{"formula": "Ba3CaO4", "sg": "Amm2, No. 38", "xc": "DFT-HSE06", "calculated Eg^dir [eV]": 3.75}
{"formula": "rock-salt SnTe", "sg": "Fm-3m", "xc": "r²SCAN+rVV10", "atomic volume [Å³/atom]": 32, "experimental value": "volume 31.55 Å³/atom (diffraction)"}
{"formula": "Mo3Te4", "sg": "R-3", "case": "(10-11) surface, slab: large", "xc": "RPBE", "remark": "relaxed again to a volume 8% larger than its try's", "H adsorption energy (RPBE) [eV]": 0.17}
{"formula": "Ba4P2O", "sg": "Cmce, No. 64", "case": "(010) surface plane", "xc": "HSE06, as a correction to r²SCAN+rVV10", "remark": "about 0.7 eV less on a face of like energy; the crystal distorts in a learned potential", "ionisation energy (IE) of the most stable crystal face calculated with HSE06 [eV]": 3.36, "depth of the HSE06 conduction band minimum below the vacuum level [eV]": 1.77}
{"formula": "Ca4SnN4", "sg": "P-1, No. 2", "case": "(01-1) surface plane", "xc": "DFT-r2SCAN", "surface energy σ [J m⁻²]": 1.1}
{"formula": "NdRhCl", "sg": "R-3m", "xc": "rev-vdW-DF2", "elongation ratio of the Wulff shape": 1, "particle flatness (Wulff model)": 8.49, "surface area fraction of the dominant form on the equilibrium crystal shape [%]": 82, "mean surface energy of the equilibrium morphology [J m⁻²]": 0.28, "Wulff crystal sphericity": 0.48}
{"formula": "SnTaO3", "sg": "C2, No. 5", "xc": "DFT-r2SCAN", "net spin moment [μ_B/atom]": 0.0}
{"formula": "RhPSe", "sg": "P213, No. 198", "xc": "DFT-r2SCAN", "elastic shear modulus [GPa]": 104, "elastic modulus (E) [GPa]": 257}
{"formula": "C6H9AsO6", "sg": "R3c, No. 161", "xc": "DFT-r2SCAN", "elastic shear modulus [GPa]": 3, "elastic modulus (E) [GPa]": 8}
{"formula": "Rb3U4O12", "sg": "Im-3m, No. 229", "xc": "a search for hops corrected in HSE06 (with a learned potential, which alone relaxed some or all structures)", "remark": "here with no correction for the supercell's size", "Em(V_O) along the lowest-barrier path (HSE06) [eV]": 0.88}
{"formula": "antiperovskite Y3InC", "xc": "DFT-r2SCAN", "elastic shear modulus [GPa]": 70, "elastic modulus (E) [GPa]": 164}
{"formula": "Ca2Pd2Pb", "sg": "Immm", "case": "no spin", "xc": "DFT-r2SCAN", "calculated bandgap energy [eV]": 0.0}
{"formula": "Ba2LaO3", "sg": "Immm, No. 71", "case": "interstitial zinc atom", "xc": "DFT-r2SCAN", "remark": "for that concentration alone, with the framework broken", "binding energy of a single interstitial Zn atom [eV]": -3.04}
{"formula": "CsBSe3", "sg": "P21/c, No. 14", "xc": "HSE06 with spin-orbit coupling", "HSE06 direct–fundamental gap difference including SOC [eV]": 0.12, "HSE06 energy gap without minus with spin-orbit interaction [eV]": 0.01}
{"formula": "CeMg2Ni9", "sg": "R-3m, No. 166", "xc": "DFT-r2SCAN", "theoretical density [g/cm3]": 7.58, "formation energy ΔEcp relative to the most competing phases [meV/atom]": -4, "crystal binding energy relative to isolated atoms [eV per atom]": 4.34, "density of states at the Fermi level [per eV per atom]": 0.74}
{"formula": "Zr4Cu2In5", "sg": "P2/m, No. 10", "xc": "DFT-r2SCAN", "net spin moment [μ_B/atom]": 0.0}